Calculations on BaCu<sub>9</sub>Al<sub>4</sub> (No. 140) with r2SCAN meta-GGA yield an atomic volume of 14.9 Å³/atom.
With HSE06 hybrid DFT, we obtain for Zn<sub>4</sub>Be<sub>2</sub>As<sub>3</sub>N<sub>9</sub> (No. 36) an atomic volume of 10.5 Å³/atom.
Calculations on PdGa20Sn4O40 (C2/m) with r²SCANh yield an atomic volume of 11.4 Å³/atom.
With r²SCANh, we obtain for BaSn<sub>3</sub>O<sub>4</sub> (No. 190) an atomic volume of 19.4 Å³/atom.
Calculations on K<sub>2</sub>Au<sub>3</sub>Te<sub>3</sub> (No. 43) with r2SCAN meta-GGA yield an atomic volume of 33.1 Å³/atom.
Calculations on Sc12Co2OsSnSi2 (P-6) with r2SCAN meta-GGA yield an atomic volume of 20.1 Å³/atom.
Calculations on Na12V4O15(O2) (P1) with r2SCAN meta-GGA yield an atomic volume of 14.3 Å³/atom.
Calculations on La<sub>4</sub>Ti<sub>3</sub>O<sub>12</sub> (No. 2) with r2SCAN meta-GGA yield an atomic volume of 13.1 Å³/atom. Experiment gives La4Ti3O12 (R-3) a volume of 12.33 Å³/atom (diffraction).
Calculations on tin tungstate (No. 141) with r2SCAN meta-GGA yield an atomic volume of 16.6 Å³/atom. Experimentally, SnWO4 (Pnna) has a volume of 13.65 Å³/atom (diffraction).
With r²SCAN+rVV10, we obtain for CdF2·H2O (P21) an atomic volume of 10.2 Å³/atom.
With r2SCAN meta-GGA, we obtain for Bi25RuO40 (R3) an atomic volume of 16.7 Å³/atom.
Calculations on Mo<sub>8</sub>Re<sub>4</sub>CdSb<sub>2</sub> (No. 139) with r2SCAN meta-GGA yield an atomic volume of 17.9 Å³/atom.
Calculations on BaZr<sub>12</sub>Al<sub>2</sub>Ge (No. 63) with r2SCAN meta-GGA yield an atomic volume of 23.3 Å³/atom.
Calculations on Zr<sub>2</sub>TaWC<sub>4</sub> (No. 166) with r2SCAN meta-GGA yield an atomic volume of 11.7 Å³/atom.
Calculations on NaPrO<sub>2</sub> (No. 141) with r²SCAN+rVV10 yield an atomic volume of 15.7 Å³/atom.
Calculations on lanthanum monoxide (No. 164) with r²SCAN+rVV10 yield an atomic volume of 23.3 Å³/atom.